Simulation summary

ordered Ta0.5Nb0.5W (P4/mmm, tetragonal) by MACE-MPA-0 (machine-learned potential) → volume 17.1 Å³/atom
cubic indium phosphide (F-43m, cubic), +1.5% biaxial strain in the (001) plane by RPBE (remark: doubtful: the gap is so narrow that the bands may be inverted) → mean electron effective mass 0.03 m_e; vs expt.: unstrained InP (zincblende, F-43m): electron mass = 0.08 m_e (298 K)
ordered CaTe0.25S0.75 (Pm-3m, cubic) by DFT-PBE → volume 25.8 Å³/atom
MgS2SeZn2 (I-4m2, tetragonal) by DFT-PBEsol → elastic constant C13 56.00 GPa, elastic constant C33 88.31 GPa, elastic constant C44 35.66 GPa, Poisson's ratio (Hill average) 0.328, longitudinal speed of sound in a polycrystal 5.130 km/s, transverse speed of sound in a polycrystal 2.597 km/s
CaGa2 (P63/mmc) by MACE-MPA-0 (machine-learned potential) → formation energy -0.53 eV/atom; vs expt.: formation enthalpy = -116 kJ/mol (give or take 0.05, at 298 K, by liquid-gallium solution calorimetry)
tetragonal magnesium hydride, +6.75% shear strain between [001] and [100] by PBEsol on HSE06 bands+SOC → electron mobility at 300 K (mean over directions) 95.67 cm²/(V s)
gallium indium nitride Ga2InN3 (P3m1, trigonal) by GW (G₀W₀@PBE) → calculated smallest direct gap 1.151 eV
CHf2N (P4/mmm, tetragonal) by DFT-PBEsol → density of states within about 0.4 eV of the Fermi level 0.213 states/eV per atom, shear modulus (Hill average) 207.6 GPa, Young's modulus (Hill average) 497.1 GPa, highest zone-centre vibration of the computed cell 585.7 cm⁻¹, energy of mixing from HfC and HfN in the Fm-3m structure -64.49 meV/atom, Poisson's ratio (Hill average) 0.197
MAX-phase niobium gallium carbide by DFT-PBE → density of states within about 0.2 eV of the Fermi level 0.446 states/eV per atom
potassium lanthanum sulfide (R-3m, rhombohedral), +4.5% biaxial strain in the (0001) plane by PET-OMAD-S (machine-learned potential) (remark: without LO-TO splitting) → highest zone-center phonon frequency 190 cm-1
L12 ScPt3 (Pm-3m), +3% uniaxial strain along [001] by PET-MAD-S 1.6 (machine-learned potential) (remark: without LO-TO splitting) → highest zone-center phonon frequency 209 cm-1
gold diantimonide (Pa-3, cubic), at 2 GPa by PET-OMAD-S (machine-learned potential) → shear modulus (Hill average) 25.27 GPa, Young's modulus (Hill average) 69.49 GPa, elastic constant C11 133.6 GPa, elastic constant C12 72.10 GPa, elastic constant C44 22.15 GPa, Poisson's ratio (Hill average) 0.375
cubic boron phosphide, +3.38% shear strain between [110] and [001] by HSEsol → calculated smallest direct gap 3.863 eV; vs expt.: BP (F-43m): smallest direct gap = 4.25 eV (film, photo- and electroreflectance)
Ti-Ta-Al compound TiTaAl2 (P4/mmm, tetragonal) by DFT-PBE (remark: doubtful) → mean Fermi velocity 3.726 10⁵ m/s
AgCuAl2 (P2/m) by DFT-PBEsol → transverse speed of sound in a polycrystal 2.372 km/s, elastic Debye temperature 323.8 K
ordered Si0.5Ge0.5 (P-6m2, hexagonal) by DFT (LDA) → volume 20.6 Å³/atom